Task: estimate the HSE06 hybrid DFT result for the rhombohedral KO3Br(11-20) surface (R3m, No. 160) (17.8 Å film).
Answer: computed smallest direct gap 5.396 eV

Task: estimate the DFT-LDA result for a neutral gallium-site vacancy (site 1 of 2) in γ-gallium monoselenide (R3m, No. 160) (under +2% of biaxial strain in the (0001) plane, 64-atom cell, Se-rich) (remark: doubtful: it includes the strain energy of another functional's geometry).
Answer: formation energy 1.27 eV

Q: What does DFT (PBE) give for a (110) slab of SiS2 (silicon(IV) sulfide) (about 10 Å thick, with Se for the outermost S)?
A: The mean distance to the nearest neighbour is 2.133 Å, the height between the outermost atoms is 10.15 Å and the distance from a replaced site to the nearest atom of the rest of the film is 2.089 Å.

Q: What does DFT (PBEsol) give for a neutral mercury antisite on the antimony site in hexagonal KHgSb (P6_3/mmc, No. 194) (24-atom cell)?
A: The mean outward shift of the defect site's first shell of neighbours is 0.021 Å and the largest shift of a host atom is 0.053 Å.

Task: estimate the DFT (PBEsol) result for the (11-20) surface of WSiC2 (P63mc) (4.6 Å film).
Answer: work function 4.68 eV

Q: What does DFT (PBEsol) give for NbCoSn (F-43m)?
A: The lattice constant a is 5.891 Å, the density is 8.790 g/cm³, the mean distance to the nearest neighbour is 2.551 Å and the shortest distance between two atoms is 2.551 Å.
Experimentally, it has a = 5.952 Å (diffraction) and a density of 8.51 g/cm³ (half-Heusler, polycrystal, 99.86% dense, spark plasma sintered, Archimedes).

Task: estimate the BLYP result for the D022 titanium trialuminide(100) surface (I4/mmm, No. 139) (11.5 Å film).
Answer: density of states within about 0.2 eV of the Fermi level 0.658 states/eV per atom

Q: What does LDA+U give for a two-dimensional (2D) nanosheet of pyrochroite H2MnO2 (P-3m1, No. 164) (3 layers) (remark: not the ground state)?
A: The largest spin moment on one atom is 4.644 μB.

Q: What does DFT (PBE) give for the (110) surface of HfSiO4 (I41/amd) (9.4 Å film)?
A: The electron affinity is 3.45 eV.

Q: What does DFT (PBE) give for monoclinic TaMoO4 (P2_1/c, No. 14)?
A: The lattice constant a is 5.672 Å, the lattice constant b is 4.958 Å, the lattice constant c is 5.713 Å, the density is 8.123 g/cm³, the mean distance to the nearest neighbour is 2.006 Å and the β of the conventional cell is 119.8 °.

Task: estimate the DFT (PBE) result for a (11-20) slab of trigonal Ag2F (disilver monofluoride) (P-3m1, No. 164) (7.2 Å film).
Answer: work function 4.26 eV

Q: What does MS2 give for a neutral silicon-site vacancy (site 1 of 3) in tetragonal GeSi5 (I-4m2, No. 119) (30-atom cell)?
A: The computed widest gap near the Fermi level is 0.341 eV and the computed gap between filled and empty levels is 0.000 eV.